Simulation summary

rev-vdW-DF2 predicts that S substituting for Cl in Fe2AsCl in P4mm (12.5% S) has a lattice parameter a of 3.445 Å, a unit cell dimension c of 5.924 Å, a mean dopant–neighbour distance over the 4 closest atoms of 2.237 Å and a volume change per atom of -0.962 %. SevenNet-0 (machine-learned potential) gives hexagonal SiSbAsO7 in P63, hexagonal a bulk modulus of 58 GPa. HSEsol predicts that orthorhombic Cs3Rb3O2Br2 in Fmmm, orthorhombic has a calculated band-gap energy of 1.32 eV. PBE+D3(BJ) predicts that monoclinic MoSSe in Pm, monoclinic has a lattice parameter a of 5.555 Å, a unit-cell edge length b of 3.211 Å, a unit cell dimension c of 12.43 Å, a mass density of 6.200 g/cm3, an average nearest-neighbor distance of 2.442 Å and a conventional-cell β of 90.00 °. PBEsol gives the (10-10) facet of hexagonal ZnSe (3.4 Å thick film) an average nearest-neighbor distance of 2.369 Å, a film thickness t from the outermost nuclear positions of 1.675 Å and a min. internuclear distance of 2.369 Å. PBE gives In at the Al position in triclinic AlGaO3 in P-1, triclinic (1 in every 6 substituted) a calculated largest spacing between adjacent energy levels near the Fermi level of 2.826 eV and a calculated E_LUMO − E_HOMO of 2.826 eV. In the lab, AlGaO3 (alloy, R-3c) shows a band gap of 6.45 eV (film, XPS energy-loss onset). LDA predicts that monoclinic AlGaCl6 in C2, monoclinic has a hole eff. mass (directional harmonic avg.) of 1.607 m0. MACE-MPA-0 (machine-learned potential) gives the neutral S vacancy (site 1 of 2) in monoclinic Ge4S2SeTe in Pm, monoclinic (32-atom supercell, referenced to the pure elements) (remark: doubtful: it includes the strain energy of another functional's geometry) a formation energy E_f of 2.17 eV. MACE-MPA-0 (machine-learned potential) gives orthorhombic MoGeSi in Cmcm, orthorhombic a bulk modulus of 189 GPa. HSE06@PBE predicts that monoclinic GeSiO4 in P21, monoclinic has a calculated band-gap energy of 6.18 eV. PET-MAD-S 1.6 (machine-learned potential) predicts that GaAl2Sb3 in P3m1 has a volume per atom of 29.3 Å^3/atom. r2SCAN gives the (11-20) facet of trigonal ScCu2GaO4 in P-3m1, trigonal (6.2 Å thick film) an electron affinity (EA) of 3.16 eV. MACE-MPA-0 (machine-learned potential) predicts that SnGeSi18 in Cm has a longitudinal sound velocity vl (polycrystalline) of 7.237 km s⁻¹, a S-wave velocity of the polycrystalline material of 4.049 km s⁻¹ and a Debye temperature derived from elastic moduli of 484.4 K. WC gives the (11-20) facet of rhombohedral HfSiC2 in R3m, rhombohedral (8.3 Å thick film) an IP of 3.56 eV. PBE+D3(BJ) predicts that orthorhombic CeLaTe6 in Amm2, orthorhombic has a volume per atom of 30.5 Å^3/atom. MS2 gives a neutral H interstitial in trigonal SnSi2Ge3 in P3m1, trigonal (48-atom supercell, referenced to the pure elements) (remark: doubtful: it includes the strain energy of another functional's geometry) a formation energy E_f of 0.94 eV. PET-OMat-S (machine-learned potential) gives the neutral Pb vacancy in tetragonal Li4PbSe2I2 in P4/mmm, tetragonal (36-atom supercell, referenced to the pure elements) a formation energy E_f of 2.41 eV. r2SCAN predicts that the (001) facet of tetragonal CaMoO4 in I41/a, tetragonal (13.8 Å thick film) has an IP of 7.73 eV. PET-MAD-S 1.6+D3(BJ) (machine-learned potential) predicts that a 2D sheet of monoclinic Bi4SSe3Te2 in C2/m, monoclinic (1L) has a formation enthalpy of -0.36 eV/atom. PET-OMat-S (machine-learned potential) gives monoclinic Zr4NbN5 in C2/m, monoclinic a bulk modulus of 247 GPa. PBEsol gives the neutral Ti vacancy (site 2 of 2) in orthorhombic HfTi3Si8 in Amm2, orthorhombic (simulation box of 36 atoms) an average DOS within approximately ±0.4 eV of the Fermi level of 0.267 states/eV per atom. PET-OMat-S (machine-learned potential) gives CuAu-type InGaP2 a mixing enthalpy with respect to F-43m GaP and F-43m InP of 22.42 meV atom⁻¹. LDA predicts that the (11-20) facet of rhombohedral InGaNAs in R3m, rhombohedral (5.7 Å thick film) has a calculated direct gap Eg,dir of 0.574 eV. PBEsol predicts that epsilon-TaN in P-62m, hexagonal has a volume per atom of 11.2 Å^3/atom. When TaN (P-62m) is measured, the volume is 11.34 Å³/atom (diffraction). PBE gives the (010) facet of orthorhombic TiNbMo2 in Imm2, orthorhombic (8.9 Å thick film) an average DOS within approximately ±0.2 eV of the Fermi level of 1.120 states/eV per atom. HSE06@PBE predicts that the (010) facet of monoclinic BeZnSTe in Cm, monoclinic (3.9 Å thick film) has an IP of 6.43 eV. LDA gives trigonal MoSTe in P3m1, trigonal a calculated E_LUMO − E_HOMO of 0.000 eV. MACE-MPA-0+D3(BJ) (machine-learned potential) gives I substituting for Se (next to 3 Hf) in HfSnSe4 in P-3m1 (1 in 16) a substitutional energy of 0.09 eV. r2SCAN gives the (100) facet of tetragonal In2AlSb3 in I-4m2, tetragonal (9.2 Å thick film) an IP of 4.86 eV. PBE gives Ag at the Cu position in rhombohedral CoCuSi4 in R-3m, rhombohedral (1 in every 4 substituted) an average DOS within approximately ±0.4 eV of the Fermi level of 0.291 states/eV per atom. LAK gives the (10-10) facet of rhombohedral PbSnS2 in R-3m, rhombohedral (8.3 Å thick film) an electron affinity (EA) of 3.83 eV. PBE predicts that Au at the Pd position in MoSi2-type HfPd2 (1 in every 18 substituted) has an average DOS within approximately ±0.4 eV of the Fermi level of 0.507 states/eV per atom.